Calculated properties

| formula | space group | system | theory | remark | result | observed |
|---|---|---|---|---|---|---|
| platinum ditelluride | - | isolated sheet, +2.25% uniaxial strain along the shortest lattice vector, other dimensions fixed | r2SCAN meta-GGA | - | hole mass (harmonic mean over directions) 0.468 m_e; energy relative to the unstrained cell 4.813 meV/atom; uniaxial stress, positive in tension 1.642 N/m | - |
| FeIr$_{2}$Sn$_{3}$ | Cmmm, orthorhombic | - | AM05 | - | volume 19 Å³ per atom | - |
| ordered Sn$_{0.5}$Ge$_{0.5}$Se | - | isolated sheet, +3.2% in-plane uniaxial strain perpendicular to the shortest lattice vector | DFT (PBE) | doubtful | electron affinity 3.4 eV | - |
| FeTaS$_{4}$ | P$\bar{6}$m2, hexagonal | - | rev-vdW-DF2 | - | net moment 0.2 μB per atom | - |
| ordered Al$_{0.25}$In$_{0.25}$Ga$_{0.5}$Sb | Pm, monoclinic | - | DFT (PBE) | doubtful: the k-mesh, or the interpolation on it, may be too coarse | lattice constant c 8.966 Å; density 5.042 g/cm³; mean distance to the nearest neighbour 2.714 Å; shortest distance from In to its first shell of neighbours 2.834 Å; longest distance from In to its first shell of neighbours 2.853 Å | - |
| Cs$_{3}$K$_{3}$FeO$_{4}$ | P6$_{3}$mc, hexagonal | - | PBE+U | - | lattice constant a 10.68 Å; lattice constant c 6.520 Å | - |
| Sc$_{2}$Ge$_{2}$Se$_{2}$S$_{3}$ | P3m1, trigonal | -0.5% equibiaxial strain in (0001) | rVV10 | - | computed band gap 1.0 eV | - |
| CdMg3S4 | Amm2 | - | PW91 | - | mean electron mass 0.24 electron masses | - |
| Ni$_{2}$CuSn | F$\bar{4}$3m, cubic | - | revPBE | - | density of states within about 0.2 eV of the Fermi level 0.593 states/eV per atom; mean Fermi velocity 5.851 10⁵ m/s | - |
| In3Ga3N4Sb2 | Cm | -1.5% biaxial strain in the (100) plane | MACE-MPA-0 (machine-learned potential) | - | energy relative to the unstrained cell 2.293 meV/atom; mean in-plane stress, positive in tension -1.316 GPa | - |
| enargite-type copper selenophosphate | - | - | HSEsol | - | computed band gap 1.1 eV | band gap = 1.35 eV (optical band gap) |
| B$_{2}$NSb | Cmm2, orthorhombic | - | rSCAN | doubtful: it includes the strain energy of another functional's geometry | energy of formation 0.6 eV per atom | - |
| LaAgSb$_{2}$ | P4/nmm, tetragonal | +1.2% equibiaxial strain in (100) | r2SCAN meta-GGA | - | volume 27 Å³ per atom | - |
| CaZn$_{2}$S$_{2}$Te | Imm2, orthorhombic | - | DFT (PBEsol) | - | hole mass (harmonic mean over directions) 0.836 m_e | - |
| NiCoSi2 | P4/mmm | - | DFT (PBE) | - | density of states within about 0.2 eV of the Fermi level 0.569 states/eV per atom; mean Fermi velocity 4.024 10⁵ m/s | - |
| ordered MgGe$_{0.5}$Si$_{0.5}$N$_{2}$ | Pc, monoclinic | at p = 10 GPa | r2SCAN meta-GGA | - | lowest optical phonon at the zone centre (negative if imaginary) 175.5 cm⁻¹; mean electronic relative permittivity 4.262; long-wavelength refractive index (mean over directions) 2.064 | - |
| Mn$_{2}$FeNi | P4/mmm, tetragonal | - | MEAM (force field) | - | volume 12 Å³ per atom | - |
| CrNbSe4 | Cmmm | - | DFT (PBEsol) | - | density 5.972 g/cm³; mean distance to the nearest neighbour 2.457 Å; lattice constant a 8.464 Å; lattice constant b 8.607 Å; lattice constant c 3.518 Å; mean distance from the Se site to its 3 nearest neighbours 2.492 Å | - |
| MgZn3Cd2O6 | Cm | - | PW91 | - | mean electron mass 0.14 electron masses | - |
| wurtzite aluminium antimonide | - | -1.5% equibiaxial strain in (0001) | DFT (PBEsol) | - | strain normal to the (0001) plane 0.769 % | - |
| rutile GeO2 | P42/mnm | +2% biaxial strain in the (100) plane, other dimensions held | DFT (PBE) | doubtful | mean electronic relative permittivity 5.016; long-wavelength refractive index (mean over directions) 2.240 | unstrained GeO2 (P42/mnm): electronic permittivity = 4.4 (along c); unstrained GeO2 (tetragonal, rutile, P42/mnm): refractive index = 2.05 |
| Pt2Mo-type VNi$_{2}$ | - | uniaxial [100] strain of -2% | MEAM (force field) | doubtful: it relaxed to a cell whose proportions differ from the given one's by over 8% | lowest optical phonon at the zone centre (negative if imaginary) 234.9 cm⁻¹ | - |
| ordered Ge$_{0.5}$Si$_{0.5}$O$_{2}$ | C2, monoclinic | - | HSE06@PBE | - | computed band gap 6.1 eV | - |
| 1T-tin(IV) sulfide | - | -2.4% biaxial strain in (0001), no Poisson relaxation | HSE06@PBE | - | computed band gap 2.1 eV | SnS2 (P-3m1): band gap = 2.28 eV (single crystal, p-type, halogen-free vapor transport, 5% excess sulfur) |
| 2H-tungsten(IV) selenide | P6$_{3}$/mmc, hexagonal | uniaxial [1$\bar{1}$00] strain of +1% | SevenNet-l3i5+D3(BJ) (machine-learned potential) | - | volume 20 Å³ per atom | unstrained WSe2 (P63/mmc): volume = 20.15 Å³/atom (diffraction) |
| magnesium silicon nitride | R3m, rhombohedral | +1.5% equibiaxial strain in (0001) | SevenNet-0 (machine-learned potential) | - | volume 11 Å³ per atom | - |
| SrCoC$_{2}$O$_{6}$ | C2/m, monoclinic | - | r2SCAN meta-GGA | - | largest spin moment on one atom 2.710 μB | - |
| Heusler MnFe2Al | Fm-3m | - | PET-OMat-S (machine-learned potential) | not the ground state | lowest optical phonon at the zone centre (negative if imaginary) 235.1 cm⁻¹ | - |
| PbHfO$_{2}$F$_{2}$ | R3m, rhombohedral | - | r2SCAN meta-GGA | doubtful: it includes the strain energy of another functional's geometry | energy of formation -3.1 eV per atom | - |
| LiAg2Tl | I4/mmm | on the lattice of LiPd2Tl | WC | - | density of states within about 0.2 eV of the Fermi level 0.268 states/eV per atom; mean Fermi velocity 12.38 10⁵ m/s | - |
| ordered Mg$_{0.5}$Zn$_{0.5}$O | Cm, monoclinic | -2% equibiaxial strain in (001) | DFT (PBEsol) | doubtful | hole mass (harmonic mean over directions) 0.916 m_e | - |
| hcp metallic lithium | - | - | PET-MAD-S 1.6 (machine-learned potential) | - | volume 21 Å³ per atom | volume = 21.34 Å³/atom (78 K, diffraction) |